First-principles data

With PET-OMat-S (machine-learned potential), we obtain for intermetallic TiZrIn in P6_3/mmc, #194 an average volume per atom of 21 Å³ per atom.
Calculations on Ta2GeC in R3m with r²SCAN+rVV10 yield an average volume per atom of 14 Å³ per atom.
With PET-OMat-S (machine-learned potential), we obtain for CuAgHgSnSe4 in I-4 an average volume per atom of 27 Å³ per atom.
Calculations on Cu2Ga2SeTe3 in C2, #5 ((001) in-plane biaxial strain of -1.2%) with r²SCAN+SOC yield an average volume per atom of 26 Å³ per atom.
Calculations on Be2Hg4TeSe5 in Cm, #8 ((001) in-plane biaxial strain of -3%) with HSE06 hybrid DFT yield an average volume per atom of 24 Å³ per atom.
Experimentally, unstrained AgAlSe2 (I-42d) has a volume of 23.83 Å³/atom (diffraction). Calculations on chalcopyrite AgAlSe2 (uniaxially strained by +1% along [001]) with r2SCAN meta-GGA yield an average volume per atom of 25 Å³ per atom.
Calculations on WGeSi in Cmmm, #65 with HSE06 hybrid DFT yield an average volume per atom of 14 Å³ per atom.
With r2SCAN meta-GGA, we obtain for cesium rubidium lithium selenide (CsRbLi2Se2) in P4mm, #99 an average volume per atom of 28 Å³ per atom.
Calculations on Sn2TaSe4Te2 in C2/m, #12 ((001) in-plane biaxial strain of +0.5%) with HSE06+D3(BJ) yield an average volume per atom of 26 Å³ per atom.
In experiments on CuYS2 (Pnma), the volume is 21.06 Å³/atom (diffraction). With r2SCAN meta-GGA, we obtain for CuYS2 in Pnma an average volume per atom of 20 Å³ per atom.
Experimentally, Li3OBr (Pm-3m) has a volume of 13.35 Å³/atom (diffraction). Calculations on antiperovskite Li3OBr with r2SCAN meta-GGA yield an average volume per atom of 12 Å³ per atom.
Calculations on MgPt2Ga in I4/mmm with PET-OMat-S (machine-learned potential) yield an average volume per atom of 15 Å³ per atom.